First-principles data

Q: What does LAK give for CaAuIn3 (space group I4mm) (remark: doubtful: it includes the strain energy of another functional's geometry)?
A: The ΔEf is -0.41 eV per atom.

Task: estimate the GGA-PBEsol result for W2CoAg (space group Pmm2) (at 2 GPa).
Answer: mean atomic volume 14.2 Å^3/atom

Task: estimate the HSE06 hybrid DFT result for Ta5W3N6 (space group C2/m).
Answer: computed band gap 0.00 eV

Q: What does GGA-PBEsol give for Mn2Fe5Ni (space group P4mm)?
A: The N(E) within ~0.2 eV of EF is 1.141 states/eV per atom, the degree of spin polarisation around EF is 15.93 % and the largest local spin magnetic moment μ_spin is 2.628 μ_B.

Q: What does mBEEF give for Pd6In (space group R-3)?
A: The N(E) within ~0.2 eV of EF is 0.838 states/eV per atom.

Q: What does HSE06 hybrid DFT give for KTaO3 (space group Pm-3m) (-1% biaxial strain in the (110) plane)?
A: The mean atomic volume is 12.5 Å^3/atom.
In the lab, unstrained KTaO3 (Pm-3m) shows a volume of 12.69 Å³/atom (298 K, diffraction).

Task: estimate the r2SCAN meta-GGA result for Sr3PbO4 (space group Pm-3m) (on the lattice of Sr3CaO4).
Answer: Poisson's ratio (Voigt–Reuss–Hill average) 0.285, aggregate compressional wave velocity VP 5.453 km/s, S-wave velocity of the polycrystalline material 2.991 km/s and Debye temperature (elastic) 390.0 K

Q: What does HSE06 hybrid DFT give for AgAlGeS4 (space group I-4) (+2% uniaxial strain along [001], other dimensions held) (remark: doubtful)?
A: The CBM effective mass is 0.38 m0.